{"formula": "Ge3Si3N8", "sg": "Cc, No. 9", "case": "(100) biaxial strain, ε = +2%", "xc": "PBE+D3", "remark": "doubtful", "hole effective mass m_h* harmonically averaged over directions [m0]": 1.596}
{"formula": "CaOsS3", "sg": "Pm-3m, No. 221", "xc": "DFT-PBE", "magnetization M [Bohr magnetons per atom]": 0.35}
{"formula": "WC-type tantalum carbide", "xc": "optB88-vdW", "mean atomic volume [Å3/atom]": 11.6, "expt.": "TaC (Fm-3m): volume = 11.04 Å³/atom (diffraction)"}
{"formula": "Pb2AlNbO6", "sg": "P4/mmm, No. 123", "case": "[110] axis strained uniaxially by +1%", "xc": "DFT-PBE", "mean atomic volume [Å3/atom]": 12.6}
{"formula": "nickel monoaluminide", "sg": "R-3m, No. 166", "case": "relaxed from C2/m", "xc": "DFT (LDA)", "mean density of states in a window of roughly ±0.2 eV centred on E_F [states/eV per atom]": 0.403, "Fermi velocity averaged over the Fermi surface [10⁵ m/s]": 6.264}
{"formula": "RuNiSi2", "sg": "P4/mmm, No. 123", "xc": "SevenNet-l3i5 (machine-learned potential)", "remark": "without LO-TO splitting", "maximum zone-center phonon frequency (no LO-TO splitting) [1/cm]": 325}
{"formula": "Sn3Si3C4Ge2", "sg": "P3m1", "xc": "DFT-r2SCAN", "mean density of states in a window of roughly ±0.4 eV centred on E_F [states/eV per atom]": 0.132}
{"formula": "PbAl2ZrO6", "sg": "R32, No. 155", "case": "fixed BaAl2ZrO6 cell", "xc": "vdW-DF-C09", "average electron effective mass [m0]": 1.38}
{"formula": "BiGaO3", "sg": "P63/mmc, No. 194", "xc": "RPBE", "hole effective mass m_h* harmonically averaged over directions [m0]": 1.292}
{"formula": "MoReS4", "sg": "P-6m2, No. 187", "xc": "rev-vdW-DF2", "mean atomic volume [Å3/atom]": 17.7}
{"formula": "SnVS3Se", "sg": "P3m1, No. 156", "case": "6 GPa", "xc": "PBE+D3(BJ)", "calculated E_gap [eV]": 0.00}
{"formula": "Sc2GaAlO6", "sg": "P-6m2, No. 187", "case": "16 GPa", "xc": "DFT (LDA)", "hole effective mass m_h* harmonically averaged over directions [m0]": 1.050}